tetragonal Cu2AgPS4 (101) [I-42m], terminated by a half layer of Ag over S, from the bulk band edges / HSE06 / ionization potential: 5.57 eV
tetragonal CuYOTe (101) [P4/nmm], terminated by Y over CuO, from the bulk band edges / HSE06 / ionization potential: 3.59 eV
schafarzikite-type MnSb2O4 (210), terminated by 2 O (out of SbO2) over Sb (out of SbO2), Sb (out of SbO), O, O (out of SbO) and 2 Mn, from the bulk band edges / HSE06 / ionization potential: 6.28 eV
pseudocubic Si3P4 [P-43m], (110) surface, ending in half a plane of SiP2 over P, from the bulk band edges / HSE06 / ionization potential: 5.83 eV
zircon-type YAsO4 (101) [I4_1/amd], terminated by Y over 2 O, from the bulk band edges / HSE06 / ionization potential: 6.88 eV
Na2AgAs [Cmcm], (110) surface, ending in Na over As, from the bulk band edges / r2SCAN / ionization potential: 3.13 eV
Sr3AsN [Pnma], (100) surface, ending in 2 Sr over As, from the bulk band edges / r²SCAN+rVV10 (remark: The ionisation energy lies outside the usual range, so it may be wrong) / ionization potential: 1.74 eV
triclinic Ag2BaGeSeS3 (1-11) [P1], terminated by SeS over BaAg2Ge, from the bulk band edges / r²SCAN+rVV10 / ionization potential: 4.77 eV
MgGa2V3O8 [C2/m], (110) surface, ending in V over Ga, from the bulk band edges / HSE06 / ionization potential: 4.68 eV
cubic ordered In0.875Ga0.125P (110) [F-43m], terminated by P over In4P2, from the bulk band edges / HSE06 / ionization potential: 5.56 eV
triclinic Gd3BO3S3 (011) [P-1], terminated by S over O, from the bulk band edges / HSE06 / ionization potential: 6.09 eV
tetragonal TiSrO3 (001) [I4/mcm], terminated by SrO over TiO2, from the bulk band edges / r2SCAN / ionization potential: 3.77 eV [experiment: TiSrO3 (cubic perovskite, Pm-3m): ionisation energy = 7.5 eV ((001) face, photoelectron spectroscopy)]
kesterite SnBeCu2Se4 (110), terminated by Se over CuBe, from the bulk band edges / r2SCAN / ionization potential: 5.58 eV
orthorhombic PbCdK2 (001) [Cmcm], terminated by Cd over K2Pb, from the bulk band edges / HSE06 / ionization potential: 3.23 eV
half-Heusler BiNiSc (111) [F-43m], terminated by Bi over Ni, from the bulk band edges / HSE06 / ionization potential: 4.63 eV
orthorhombic Pt3Ta2S8 (110) [Pbam], terminated by Pt over S, S and Ta, from the bulk band edges / r2SCAN / ionization potential: 5.60 eV